{"compound": "hexagonal VSi2", "method": "DFT-r2SCAN", "G-modulus [GPa]": 162.6, "elastic modulus [GPa]": 379, "experiment": "shear modulus 147.9 GPa (single crystal, Hill average of measured single-crystal elastic constants), Young's modulus 342.6 GPa (single crystal, Hill average of measured single-crystal elastic constants)"}
{"compound": "BaH3BO4", "space_group": "P-1", "method": "r2SCAN+rVV10", "G-modulus [GPa]": 25, "elastic modulus [GPa]": 65}